Computed values

crystal  symmetry  system  measured  functional  remark  result
trigonal ScLuAl₂O₆  #164  F_O defect (site 1 of 3), 1 in 18  -  r2SCAN  -  net spin moment of the cell 0.938 μB; largest spin moment on one atom 0.166 μB
rhombohedral Sn₂GeSi₅  #160  neutral V_Sn defect (site 1 of 2), 32-atom cell  -  PBEsol  -  density of states within about 0.4 eV of the Fermi level 0.148 states/eV per atom
trigonal TiSSe  #156  atomically thin sheet, 2 layers  -  PBE+D3(BJ)  -  cleavage energy 0.6 J/m2
hexagonal NbTiS₄  #187  neutral V_Nb defect, 24-atom cell  -  GFN1-xTB (tight binding)  doubtful: it relaxed to a cell whose proportions differ from the given one's by over 8%  density of states within about 0.4 eV of the Fermi level 0.888 states/eV per atom
cubic Na₂CdSi  #216  (110) surface, 4.9 Å film  -  r2SCAN  -  surface energy 0.3 J/m2
ZnSn2O5  Cmcm  (001) surface, 15.4 Å film  -  PBE  doubtful: it includes the strain energy of another functional's geometry  surface energy 1.5 J/m2
cubic barium stannate  #221  -  volume 13.87 Å³/atom (diffraction)  PBE  -  volume 15 Å³/atom
rock-salt magnesium oxide  -  (001) surface, 12.6 Å film  surface energy 1.15 J/m² (rock-salt, (001) face)  LDA  -  surface energy 1.3 J/m2
fcc palladium  -  (111) surface, 9.0 Å film  Pd (fcc, Fm-3m): mean surface energy 2.1 J/m²  PBE  doubtful: it includes the strain energy of another functional's geometry  surface energy 1.3 J/m2
orthorhombic GeSiO₄  #31  (100) surface, 8.3 Å film  -  PBE+D3(BJ)  doubtful: it includes the strain energy of another functional's geometry  surface energy 2.3 J/m2
trigonal PbGe₃  #156  (112̄0) surface, 10.5 Å film  -  PBEsol  -  surface energy 0.6 J/m2
hexagonal boron nitride (BN)  #187  -  -  LDA  doubtful  hole mass (harmonic mean over directions) 0.898 m_e
trigonal diplatinum silicide (Pt₂Si)  #157  neutral Pt_Si defect (site 2 of 2), 27-atom cell, Si-rich  -  PBEsol  -  formation energy 4.9 eV
orthorhombic YAlSi  #63  neutral Al_Y defect, 36-atom cell, from the pure elements  -  r2SCAN  -  formation energy 3.4 eV
orthorhombic Na₂LiN₃O₆  #44  -  -  LDA  doubtful: it includes the strain energy of another functional's geometry  formation energy -1.1 eV/atom
2H-silicon  -  -  Si (Fd-3m): volume 20.02 Å³/atom (diffraction)  PET-MAD-S 1.6 (machine-learned potential)  -  volume 20 Å³/atom
rhombohedral indium monotelluride (InTe)  #160  atomically thin sheet, 1 layer  InTe (P63/mmc): band gap 2.1 eV (film, 1 layer, scanning tunnelling spectroscopy)  PBE0@PBE  -  computed smallest direct gap 2.930 eV
chalcopyrite magnesium silicon arsenide  -  (110) surface, 10.5 Å film  -  LDA  -  surface energy 0.8 J/m2
monoclinic SnBiSbTe₄  #12  -  -  r2SCAN  -  formation energy -0.1 eV/atom
trigonal CdHgSe₂  #156  (112̄0) surface, 8.8 Å film  -  r2SCAN+D4  -  computed smallest direct gap 1.354 eV
rhombohedral potassium chromium disulfide (KCrS₂)  #166  (112̄0) surface, 7.2 Å film  -  r2SCAN  -  largest spin moment on one atom 3.164 μB
trigonal Ti₂NbCAs₂  #156  Bi_Ti defect (6-fold site), 1 in 8  -  PBE  doubtful: it includes the strain energy of another functional's geometry  substitution energy 3.5 eV
trigonal WSeTe  #164  atomically thin sheet, 1 layer  -  PBE+D3(BJ)  -  computed smallest direct gap 1.498 eV
AlBN2  R3m  (11-20) surface, 7.2 Å film  -  HSE06@PBE  -  computed smallest direct gap 3.545 eV